Computed values

At the evGW0@r2SCAN level, La4 O8 Pt1 (space group No. 65) (on the lattice of La4NiO8) shows a calculated band gap of 2.88 eV.
At the PBEsol level, C2 Cr2 N3 Ti3 (space group No. 107) (at 4 GPa) shows a change in volume of -1.563 %.
At the r2SCAN level, Ga1 Pd1 V6 (space group No. 200) shows a density of 7.355 g/cm³, a mean distance to the nearest neighbour of 2.450 Å, a lattice constant a of 4.774 Å and a mean distance from the V site to its 14 nearest neighbours of 2.774 Å.
According to PBEsol, Mg3 Ni3 P4 (space group No. 215) has a density of states within about 0.2 eV of the Fermi level of 0.384 states/eV per atom.
At the LDA level, As2 Bi6 Sb1 Sn3 (space group No. 12) shows a density of states within about 0.4 eV of the Fermi level of 0.553 states/eV per atom.
According to WC, Mn1 Pd7 (space group No. 166) has a density of states within about 0.4 eV of the Fermi level of 1.258 states/eV per atom and a largest spin moment on one atom of 3.989 μB.
At the r2SCANh level, F6 Mo1 Sb1 (space group No. 148) shows a largest spin moment on one atom of 2.607 μB.
According to PBEsol, Al1 O6 Sc1 Y2 (space group No. 148) (+1.6% uniaxial strain along [0001], other dimensions held) has a lowest optical phonon at the zone centre (negative if imaginary) of 120.6 cm⁻¹, a mean electronic relative permittivity of 4.476, a long-wavelength refractive index (mean over directions) of 2.116 and a birefringence (extraordinary less ordinary index) of -0.132.
According to HSE06, Be1 Hg1 Pb1 Se4 (space group No. 82) has a mean electron mass of 0.11 m_e.
According to mTASK, Co1 La1 Zn3 (space group No. 221) has a net moment of 0.26 μB/atom.
According to PBEsol, Pb5 Se6 Sn1 (space group No. 164) (+3% biaxial strain in the (11-20) plane, other dimensions held) has a mean in-plane stress, positive in tension of 3.258 GPa.
At the PBEsol level, L12 Ni3Ge shows an energy of formation of -0.35 eV/atom. In the lab, it shows a formation enthalpy of -117 kJ/mol, or -0.303 eV/atom.
At the MACE-MPA-0 (machine-learned potential) level, Au1 Co5 (space group No. 65) shows a bulk modulus of 180 GPa.
According to PET-OMat-S (machine-learned potential), RbCrVCl6 (space group P-31m) has a volume of 28.9 Å³/atom.
At the PET-OMAD-S (machine-learned potential) level, S1 Ti1 (space group No. 187) (+1.6% biaxial strain in the (11-20) plane) shows an energy relative to the unstrained cell of 7.193 meV/atom and a mean in-plane stress, positive in tension of 4.982 GPa.
At the r2SCAN+rVV10 level, Pb1 Sc1 Se3 (space group No. 36) shows a density of states within about 0.2 eV of the Fermi level of 0.352 states/eV per atom.
At the SevenNet-l3i5 (machine-learned potential) level, Cu3 O4 Sr1 (space group No. 223) shows a volume of 11.6 Å³/atom.
At the LDA level, Mo1 Se2 (space group No. 187) (at 2 GPa) shows a mean electron mass of 0.52 m_e. In the lab, Mo1 Se2 (1H monolayer, P63/mmc) shows an electron mass of 0.8 m_e (monolayer, temperature dependence of Shubnikov-de Haas oscillation amplitude).
According to LDA, paramontroseite VO2 (space group No. 62) (+1% uniaxial strain along [001]) has a density of states within about 0.4 eV of the Fermi level of 0.608 states/eV per atom, a spin polarisation near the Fermi level of 65.23 % and a largest spin moment on one atom of 0.980 μB.
According to AM05, ordered Zr0.375Ti0.625Si (space group No. 6) (remark: doubtful: it includes the strain energy of another functional's geometry) has an energy of formation of -0.91 eV/atom.
At the BEEF-vdW level, Al2 N1 P1 (space group No. 51) shows a volume of 14.6 Å³/atom.
At the r2SCAN level, Mn4 Mo1 Ti3 (space group No. 69) (remark: doubtful: it includes the strain energy of another functional's geometry) shows an energy of formation of -0.08 eV/atom.
At the TASK level, Cd4 Ge3 N8 Si1 (space group No. 81) shows a calculated smallest direct gap of 2.168 eV.
At the MVS level, Mg2 S4 Sn1 (space group No. 36) shows a mean electron mass of 0.49 m_e.
According to r2SCAN+rVV10, C1 F2 O1 S1 (space group No. 14) (-0.75% biaxial strain in the (010) plane) has a volume of 14.6 Å³/atom.
According to r2SCAN, Al4 Cu1 Mn3 (space group No. 47) (-2.4% biaxial strain in the (001) plane) has a density of states within about 0.2 eV of the Fermi level of 0.504 states/eV per atom, a spin polarisation near the Fermi level of -40.32 % and a largest spin moment on one atom of 2.424 μB.
At the SevenNet-l3i5 (machine-learned potential) level, Au3 Bi1 O6 (space group No. 65) shows a volume of 14.5 Å³/atom.
According to PBEsol, YAg5 (space group C2/m) (on the lattice of ScAg5) has a bulk modulus of 137 GPa.
According to MS2, AgCuIn2Te4 (space group I-42m) (remark: doubtful: the gap is so narrow that the bands may be crossed or inverted) has a calculated band gap of 0.05 eV.
At the r2SCAN level, NiAg2Cu3Sn6 (space group P3m1) shows a calculated band gap of 0.00 eV.
At the LDA level, CoCu3 (space group Pm-3m) (spins up-up-down-down) shows a net moment of 0.00 μB/atom.
According to r2SCAN, Hf1 O5 Pb1 Si1 (space group No. 15) (-1.5% biaxial strain in the (100) plane) has a hole mass (harmonic mean over directions) of 1.085 m_e, an energy relative to the unstrained cell of 6.881 meV/atom and a mean in-plane stress, positive in tension of -5.230 GPa.